DFT results

Al2B3As3Sb2 (C2) was studied in DFT-LDA, where its density of states within about 0.4 eV of the Fermi level equals 0.113 states/eV per atom. Sn₂Pb₂STe₃ (C2/m, #12) was studied in PET-MAD-S 1.6 (machine-learned potential), where its volume equals 32 Å³/atom. Within MACE-MPA-0+D3(BJ) (machine-learned potential), Si substituting for Al in NaMg2AlS4 (I-42m) (1 in 8) (remark: doubtful: it relaxed to a cell whose proportions differ from the given one's by over 8%) is found to have a substitution energy of 2.1 eV. Within PET-OMat-S (machine-learned potential), Ga2AlPAs2 (Imm2) (remark: without LO-TO splitting) is found to have a top optical phonon of 400 cm-1. Within HSE, the (10-10) Al₄NiRh₂Ir surface (R-3m, #166) (4.8 Å film) is found to have a calculated band gap of 0.0 eV. Within MGGAC, the (100) silver gallium disulfide surface (Pmn2₁, #31) (7.8 Å film) is found to have an ionization energy of 6.1 eV. Cd₃MgS₄ (P-43m, #215) was studied in PET-OMat-S (machine-learned potential), where its volume equals 25 Å³/atom. CaAuAs (P63mc) was studied in HISS (remark: doubtful: the k-points may have missed a band edge, or a crossing of bands), where its calculated band gap equals 0.2 eV. the (010) Hf₃Co₂Ge₄ surface (C2/m, #12) (4.0 Å film) was studied in PBEsol+DMFT, where its largest lasting moment of a d shell in the paramagnet equals 0.305 μB, its largest instantaneous moment of a d shell equals 1.456 μB and its mass enhancement of the quasiparticles equals 1.286. Within r²SCAN, a neutral Pd interstitial in IrPd3Ni4Si8 (Cm) (32-atom cell, from the pure elements) is found to have a defect formation energy of 0.2 eV. Within HISS+SOC, the (100) surface of Cs2TlSb (Imm2) (11.5 Å film) is found to have an ionization energy of 2.2 eV. Within SCAN+rVV10, neutral antisite Al on the Ga sublattice (Al_Ga) in AlGaFe₂ (Fm-3m, #225) (32-atom cell, from the pure elements) (remark: doubtful: it includes the strain energy of another functional's geometry) is found to have a defect formation energy of -1.6 eV. Within r²SCAN, Rb₄OBr₂ (I4/mmm, #139) is found to have a volume of 37 Å³/atom. As measured, Rb4OBr2 (I4/mmm) has a volume of 36.52 Å³/atom (diffraction). Si incorporated on the In sublattice (Si_In) (next to 2 Ga and 10 In) in GaIn₆ (C2/m, #12) (1 in 24) was studied in HSE (remark: doubtful), where its substitution energy equals 1.1 eV. Pt incorporated on the B sublattice (Pt_B) in magnesium boronitride (P6₃/mmc, #194) (1 in 6) was studied in DD-RSH-CAM (remark: doubtful), where its calculated widest gap near the Fermi level equals 1.648 eV and its calculated gap between filled and empty levels equals 1.648 eV. Within HISS, the (010) surface of YGe2NbO6 (Amm2) (12.4 Å film) is found to have a calculated smallest direct gap of 4.347 eV. Within r2SCAN+rVV10, the (110) Al₂InNi₃ surface (P4/mmm, #123) (6.2 Å film) is found to have a work function of 4.8 eV. Within r²SCAN, the (100) GaZnTiHf surface (I-4m2, #119) (8.2 Å film) is found to have a work function of 4.0 eV. Within MACE-MPA-0 (machine-learned potential), PdFeSb₄ (P2₁/c, #14) is found to have an energy of formation of -0.1 eV/atom. Within r²SCAN, FeMn₂Ge₃ (Cmmm, #65) is found to have a net moment of 1.0 μB/atom. Sb substituting for Hg (site 2 of 2) in MgHgZnS3 (P3m1) (1 in 6) was studied in r2SCAN+D3(BJ) (remark: doubtful: the moment doesn't fit the electron count, so bands are partly filled on this k-mesh), where its net spin moment of the cell equals 0.778 μB and its largest spin moment on one atom equals 0.083 μB. Within r²SCAN, Y₄N₃ (R-3m, #166) is found to have an energy of formation of -1.7 eV/atom. Within GGA-PBEsol, the (100) SnIr₂U₂ surface (P4/mbm, #127) (11.4 Å film) is found to have a mean distance to the nearest neighbour of 2.753 Å, a distance between the film's outermost nuclei of 9.773 Å and a shortest distance between two atoms of 2.706 Å. Within r²SCAN, Cr substituting for In (11-fold site) in Ni2In3 (P-3m1) (1 in 18) is found to have a density of states within about 0.4 eV of the Fermi level of 0.385 states/eV per atom, a spin polarisation near the Fermi level of 8.29 %, a net spin moment of the cell of 4.138 μB and a largest spin moment on one atom of 3.664 μB. Within HSE, the (110) Bi₂Ni₂HfMg surface (I-42d, #122) (4.4 Å film) is found to have a calculated band gap of 0.5 eV. Na5InS4 (P21/m) was studied in GGA-PBEsol, where its energy of formation equals -1.0 eV/atom. Within B3PW91, a neutral Ta-site vacancy (V_Ta) in barium metatantalate (P4/mmm, #123) (36-atom cell) (remark: doubtful: the moment doesn't fit the electron count, so bands are partly filled on this k-mesh) is found to have a calculated widest gap near the Fermi level of 1.722 eV, a calculated gap between filled and empty levels of 0.000 eV, a net spin moment of the cell of 0.500 μB and a largest spin moment on one atom of 1.424 μB. Experiment gives undoped BaTa2O6 (orthorhombic) a band gap of 4.1 eV. Within r2SCAN+rVV10, Cl incorporated on the Si sublattice (Cl_Si) in C40 chromium disilicide (1 in 18) (remark: doubtful: it includes the strain energy of another functional's geometry) is found to have a substitution energy of 4.4 eV. Within DFT-LDA, chromium gallium carbide MAX phase (P6₃/mmc, #194) is found to have a density of states within about 0.4 eV of the Fermi level of 0.933 states/eV per atom. In₃Se₂ (R-3m, #166) was studied in r2SCAN+D4, where its calculated band gap equals 0.0 eV. A neutral Ru vacancy in LaYRu4 (F-43m) (24-atom cell, from the pure elements) was studied in r2SCAN+SOC, where its defect formation energy equals 1.2 eV. Ga substituting for Mo in Mo3Ir (Pm-3n) (1 in 24) was studied in r²SCAN, where its density of states within about 0.4 eV of the Fermi level equals 0.951 states/eV per atom.